Calculated properties

crystal; symmetry; system; theory; remark; calculated direct band gap [eV]; measured
GeLiOsTa; #216; using the LiTaOsSi cell parameters; PBE0; -; 2.895; -
AuCsMgSe2; #67; -; DFT-PBEsol; -; 2.025; -
BiNbO4; #36; -; TASK; -; 3.585; BiNbO4 (P-1): band gap 3.36 eV (powder, diffuse reflectance)
Cd2HgTe3; P-4m2; -; PBEsol+D3(BJ); doubtful: the gap is so narrow that the bands may be crossed or inverted; 0.083; -
zircon-type LuO4V; -; biaxially strained by +2.4% in the (001) plane, cell otherwise fixed; DFT-PBEsol; -; 2.917; unstrained LuO4V (I41/amd): band gap 3.87 eV (luminescence excitation spectra)
F3O3Rb3W; #146; -; HISS; -; 6.939; -
Ge; #55; -; DFT-r2SCAN; -; 0.585; -
Ag2InBS4; I-4; +3% biaxial strain in the (001) plane, other dimensions held; GW (G0W0 from HSE06); -; 2.512; -